First-principles data

At the HSEsol level, HfPd7 (space group Fm-3m) (at 6 GPa) shows a near-Fermi-level density of states (DOS, window half-width ≈ 0.2 eV) of 0.367 states/eV per atom.
According to AM05, the indium gold antimonide InAu2Sb (space group No. 123) has a near-Fermi-level density of states (DOS, window half-width ≈ 0.2 eV) of 0.405 states/eV per atom and an average vF of 10.48 10⁵ m/s.
At the LDA level, Ta2V3W (space group R-3m) (-2% biaxial strain in the (11-20) plane) (remark: doubtful: the average over energy may be far from the value at the Fermi level itself, and can even change the other way) shows a near-Fermi-level density of states (DOS, window half-width ≈ 0.2 eV) of 0.558 states/eV per atom.
According to HSE06, the iron indium gallium boride Fe6InGaB (space group No. 174) (no spin) has a near-Fermi-level density of states (DOS, window half-width ≈ 0.2 eV) of 0.592 states/eV per atom.
According to LDA, Nb4Ag3 intermetallic (space group No. 191) has a near-Fermi-level density of states (DOS, window half-width ≈ 0.2 eV) of 0.991 states/eV per atom.
At the optB88-vdW level, Nb2AlN (space group P63/mmc) shows a near-Fermi-level density of states (DOS, window half-width ≈ 0.2 eV) of 0.285 states/eV per atom.
According to TM, Ca4Zn2N2BiSb (space group No. 123) has a near-Fermi-level density of states (DOS, window half-width ≈ 0.2 eV) of 0.098 states/eV per atom.
According to WC, Pd5ZnAl2 intermetallic (space group No. 65) has a near-Fermi-level density of states (DOS, window half-width ≈ 0.2 eV) of 0.189 states/eV per atom.
According to r²SCAN-L, AlNb2Mo intermetallic (space group No. 71) has a near-Fermi-level density of states (DOS, window half-width ≈ 0.2 eV) of 0.818 states/eV per atom and an average vF of 3.017 10⁵ m/s.
At the r²SCAN+D3(BJ) level, TaPtSe3Te (space group Cm) (+1% biaxial strain in the (100) plane) shows a near-Fermi-level density of states (DOS, window half-width ≈ 0.2 eV) of 0.549 states/eV per atom, a strain energy Es of 1.751 meV atom⁻¹ and an average in-plane stress (tensile positive) of 1.228 GPa.
As measured, FePd3 (Cu3Au type, Pm-3m) at ambient pressure has an ordered moment of 2.7 μB (for Fe). At the LDA level, L12 FePd3 (at 5 GPa) shows a near-Fermi-level density of states (DOS, window half-width ≈ 0.2 eV) of 1.133 states/eV per atom, a spin polarization near the Fermi level of -55.36 % and a largest atomic spin magnetic moment of 3.098 Bohr magnetons.
Experimentally, MnCoGe (P63/mmc) has an ordered moment of 2.4 μB (hexagonal Ni2In-type, for Mn, NMR). At the r2SCAN level, MnCoGe (space group P63/mmc) shows a near-Fermi-level density of states (DOS, window half-width ≈ 0.2 eV) of 0.399 states/eV per atom, a spin polarization near the Fermi level of -2.01 % and a largest atomic spin magnetic moment of 3.607 Bohr magnetons.
According to r²SCAN+SOC, ZnAl5 (space group Cmmm) (on the lattice of ZnGa5) has a near-Fermi-level density of states (DOS, window half-width ≈ 0.2 eV) of 0.376 states/eV per atom.
At the TM level, the manganese silicide MnSi2 (space group No. 123) shows a near-Fermi-level density of states (DOS, window half-width ≈ 0.2 eV) of 0.597 states/eV per atom and an average vF of 5.093 10⁵ m/s.
According to PBEsol+SOC, the cerium copper boride CeCu3B2 (space group No. 191) has a near-Fermi-level density of states (DOS, window half-width ≈ 0.2 eV) of 1.022 states/eV per atom.
According to LDA, TiPt2S2Se4 (space group No. 164) (+2% biaxial strain in the (0001) plane) has a near-Fermi-level density of states (DOS, window half-width ≈ 0.2 eV) of 0.369 states/eV per atom.
At the PBEsol level, the zirconium boride Zr2B3 (space group No. 63) shows a near-Fermi-level density of states (DOS, window half-width ≈ 0.2 eV) of 0.389 states/eV per atom, a Voigt–Reuss–Hill shear modulus of 190.8 GPa, a VRH-averaged elastic modulus E of 441.7 GPa, a Poisson's ratio (Hill) of 0.158, a polycrystalline longitudinal elastic wave velocity vl of 8.620 km/s and a polycrystalline transverse sound velocity of 5.495 km/s.
According to PBEsol, MnFe (space group P4/mmm) (remark: doubtful) has a near-Fermi-level density of states (DOS, window half-width ≈ 0.2 eV) of 1.483 states/eV per atom, an average vF of 3.221 10⁵ m/s and a relative energy E_rel vs. the CuPt-type polymorph of -16.76 meV atom⁻¹.
According to WC, Y3SiN (space group No. 63) has a near-Fermi-level density of states (DOS, window half-width ≈ 0.2 eV) of 0.903 states/eV per atom.
According to r2SCAN, IrNi4Ag3 (space group P3m1) has a near-Fermi-level density of states (DOS, window half-width ≈ 0.2 eV) of 0.792 states/eV per atom, a spin polarization near the Fermi level of -55.27 % and a largest atomic spin magnetic moment of 0.865 Bohr magnetons.
According to rSCAN, beta-Ta2N (-0.75% biaxial strain in the (0001) plane) has a near-Fermi-level density of states (DOS, window half-width ≈ 0.2 eV) of 0.326 states/eV per atom.
At the r2SCAN level, Co3Pt2Pd5 intermetallic (space group No. 123) shows a near-Fermi-level density of states (DOS, window half-width ≈ 0.2 eV) of 0.851 states/eV per atom, a spin polarization near the Fermi level of -61.51 % and a largest atomic spin magnetic moment of 2.280 Bohr magnetons.
At the PBEsol level, TaNi intermetallic (space group No. 221) shows a near-Fermi-level density of states (DOS, window half-width ≈ 0.2 eV) of 1.315 states/eV per atom.
At the PBEsol level, MnFeCo3PtNi2 (space group No. 10) (+1.2% biaxial strain in the (001) plane) shows a near-Fermi-level density of states (DOS, window half-width ≈ 0.2 eV) of 1.105 states/eV per atom, a spin polarization near the Fermi level of -20.52 %, a largest atomic spin magnetic moment of 2.999 Bohr magnetons, a strain energy Es of 3.903 meV atom⁻¹ and an average in-plane stress (tensile positive) of 4.735 GPa.
At the r²SCAN+rVV10 level, BeCo2Si (space group P4/mmm) shows a near-Fermi-level density of states (DOS, window half-width ≈ 0.2 eV) of 0.386 states/eV per atom and an average vF of 2.562 10⁵ m/s.
At the r2SCAN level, KU2Te6 (space group Immm) shows a near-Fermi-level density of states (DOS, window half-width ≈ 0.2 eV) of 0.401 states/eV per atom, a spin polarization near the Fermi level of 75.08 % and a largest atomic spin magnetic moment of 2.327 Bohr magnetons.
At the AM05 level, the molybdenum vanadium nitride Mo4VN4 (space group No. 87) shows a near-Fermi-level density of states (DOS, window half-width ≈ 0.2 eV) of 0.443 states/eV per atom.
At the PBEsol+SOC level, MnRhCoGe (space group F-43m) (-2% uniaxial strain along [111]) shows a near-Fermi-level density of states (DOS, window half-width ≈ 0.2 eV) of 0.303 states/eV per atom, a largest atomic spin magnetic moment of 3.314 Bohr magnetons and a largest absolute orbital contribution to an atom's magnetic moment of 0.037 Bohr magnetons.
According to r2SCAN, TiZr2Rh4Zn (space group R-3m) has a near-Fermi-level density of states (DOS, window half-width ≈ 0.2 eV) of 0.834 states/eV per atom.
At the optPBE-vdW level, TiSb3P (space group Pm) (+2% uniaxial strain along [010]) shows a near-Fermi-level density of states (DOS, window half-width ≈ 0.2 eV) of 0.701 states/eV per atom and a uniaxial tensile stress (negative in compression) of 1.224 GPa.
According to revTPSS, B1 CdO (-1% biaxial strain in the (001) plane) has a near-Fermi-level density of states (DOS, window half-width ≈ 0.2 eV) of 0.197 states/eV per atom, an average vF of 2.251 10⁵ m/s, a strain energy Es of 1.966 meV atom⁻¹ and an average in-plane stress (tensile positive) of -2.488 GPa.
According to PBEsol, Co3Cu5 (space group P4/mmm) has a near-Fermi-level density of states (DOS, window half-width ≈ 0.2 eV) of 0.866 states/eV per atom, a spin polarization near the Fermi level of -63.21 % and a largest atomic spin magnetic moment of 1.597 Bohr magnetons.